{"compound": "monoclinic Cu2(CH4N2S)(CN)2", "space_group": "P21", "method": "r²SCAN", "mean atomic volume [Å³ per atom]": 12.1, "measured": "volume 11.89 Å³/atom (293 K, diffraction)"}
{"compound": "tetragonal ScTiPd6", "space_group": "P4/mmm", "method": "r²SCAN", "Pd–Pd nearest-neighbor distance [Å]": 2.74, "minimum titanium–palladium bond distance d_min [Å]": 2.74, "minimum scandium–palladium bond distance d_min [Å]": 2.78}
{"compound": "trigonal RbFeOsO6", "space_group": "P312", "method": "r2SCAN+U", "2p orbital population per O atom (occupied states)": 4.8, "occupied O 2p band centre relative to the VBM [eV]": -2.81}
{"compound": "rhombohedral K3La3PuO8", "space_group": "R-3m", "method": "r²SCAN", "conduction-band effective mass parallel to the ab plane [m0]": 6.3}
{"compound": "RbAgThCl6", "space_group": "P-31c", "method": "r2SCAN+rVV10", "electric field gradient (EFG) V_zz at rubidium nuclei [×10²¹ V/m²]": -1.81, "electric field gradient asymmetry η at the rubidium nucleus": 0.00, "absolute value of eQV_zz/h at the rubidium nucleus [MHz]": 5.83, "highest-frequency Rb NQR line [MHz]": 2.92, "electric field gradient (EFG) V_zz at silver nuclei [×10²¹ V/m²]": 0.007, "electric field gradient asymmetry η at the silver nucleus": 0.00}
{"compound": "tetragonal TaPd6Ag", "space_group": "P4/mmm", "method": "r²SCAN", "5d orbital population per Ta atom (occupied states)": 3.6, "E_F-referenced center of mass of the occupied Ta 5d partial DOS [eV]": -3.36, "4d orbital population per Pd atom (occupied states)": 9.3, "E_F-referenced center of mass of the occupied Pd 4d partial DOS [eV]": -2.79, "4d orbital population per Ag atom (occupied states)": 9.8, "E_F-referenced center of mass of the occupied Ag 4d partial DOS [eV]": -4.16}
{"compound": "SrCa7Mn7TiO23", "space_group": "P1", "method": "r2SCAN+U", "K_0 [GPa]": 169}
{"compound": "Y2Cu2Ag", "space_group": "P4/mbm", "method": "r²SCAN", "ratio of absorption cross-section to particle volume for a small sphere suspended in water at wavelengths of 400 to 700 nm [μm²/μm³]": 28, "ratio of absorption cross-section to particle volume for a small sphere suspended in water at wavelengths of 700 to 1350 nm [μm²/μm³]": 5.1}